scandium indium aluminum arsenide ScInAl₂As₄ in P3m1, biaxial ε_∥ = -1.5%, (0001) plane by PET-OMAD-S (machine-learned potential) -> volume 25 Å³/atom
ordered W₀.₇₅Mo₀.₂₅SeTe₀.₇₅S₀.₂₅ in Pm, shear strain of +1.12% between the [100] and [010] directions by LDA -> hole mass (harmonic mean over directions) 1.147 m_e
yttrium gallium nitride Y₂GaN₃ in Cm by PBE -> volume 16 Å³/atom
intermetallic MnFe₂ in Fmmm, biaxial ε_∥ = -3%, (001) plane by PBE -> density of states within about 0.2 eV of the Fermi level 1.083 states/eV per atom, mean Fermi velocity 3.186 10⁵ m/s, spin polarisation near the Fermi level 43.95 %, largest spin moment on one atom 2.178 μB, energy relative to the unstrained cell 31.16 meV/atom, mean in-plane stress, positive in tension -14.13 GPa
indium gallium aluminum nitride In₂GaAl₃N₆ in P31m, [0001] axis strained uniaxially by -2.4% by PBE -> mean transverse strain 0.584 %
lead platinum bromide PbPtBr₆ in R3̄m by PBE -> volume 42 Å³/atom
MgCd2HgTe4 in Pm, +1.12% shear strain between [010] and [100] by HSE06@PBE -> computed smallest direct gap 1.386 eV
ordered MnIrSn₀.₅Si₀.₅ in Pmn2₁, biaxial ε_∥ = +2%, (001) plane by PBE -> longest distance from Sn to its first shell of neighbours 2.946 Å, strain normal to the (001) plane -1.908 %
MgZn in P63/mmc, +2.4% uniaxial strain along [0001], other dimensions held by PBE -> computed band gap 0.0 eV; vs expt.: unstrained MgZn (phase not stated): band gap 0 eV (metallic, no gap)
WSeTe in P6₃mc, [112̄0] axis strained by +2%, remaining dimensions unchanged by PBE+D3(BJ) (remark: doubtful) -> mean electron effective mass 0.46 m_e
GeSiCSn in Cm, biaxial ε_∥ = +1.5%, (001) plane by LDA -> density of states within about 0.2 eV of the Fermi level 0.274 states/eV per atom
sodium silver cobalt oxide Na₄AgCoO₄ in Pmn2₁ by PBE+U -> net magnetic moment 0.0 μB/atom
titanium iron oxide TiFeO₃ in Cmcm by PET-OMat-S (machine-learned potential) -> volume 10 Å³/atom; vs expt.: TiFeO3 (R-3): volume 10.53 Å³/atom (diffraction)
GaAl2BN4 in Pmm2 by MACE-MPA-0 (machine-learned potential) -> bulk modulus 213 GPa
cubic TiH₂ by PBEsol+SOC -> density of states within about 0.2 eV of the Fermi level 0.563 states/eV per atom, mean Fermi velocity 1.912 10⁵ m/s
Li2GaAlO4 in C2/m, -1.5% biaxial strain in the (010) plane by HSE06@PBE -> computed smallest direct gap 6.928 eV
intermetallic CoNi₄Cu₅ in P6̄m2, biaxial ε_∥ = +3%, (0001) plane by PBEsol (remark: doubtful) -> net magnetic moment 0.2 μB/atom
InB2N3 in P-6m2 by rev-vdW-DF2 -> volume 13 Å³/atom
ordered Sc₀.₅Ga₀.₅N in R3̄m, in the unit cell of ScInN₂ by PBE -> computed smallest direct gap 1.187 eV
MnCd₃As₂I₂ in P3m1, [11̄00] axis strained by +2%, remaining dimensions unchanged by PBE (remark: doubtful) -> density of states within about 0.2 eV of the Fermi level 0.056 states/eV per atom, spin polarisation near the Fermi level -30.58 %
barium indium niobium oxide Ba₂InNbO₆ in P4/mmm, biaxial ε_∥ = +3%, (001) plane by SevenNet-l3i5 (machine-learned potential) (remark: without LO-TO splitting) -> highest zone-center phonon frequency 752 cm-1
Ga4C in P-43m, at 8 GPa by SCAN -> density of states within about 0.2 eV of the Fermi level 0.285 states/eV per atom
ordered W₀.₂₅Mo₀.₇₅S₂ in Pmm2, biaxial ε_∥ = +2%, (010) plane by PBE+D3(BJ) -> mean electron effective mass 0.62 m_e
ordered CdTe₀.₅Se₀.₅ in P4̄m2, (001) biaxial strain, ε_∥ = -4.5%, ε_⊥ = 0 by PBEsol+D3(BJ) -> energy relative to the unstrained cell 48.15 meV/atom, mean in-plane stress, positive in tension -6.248 GPa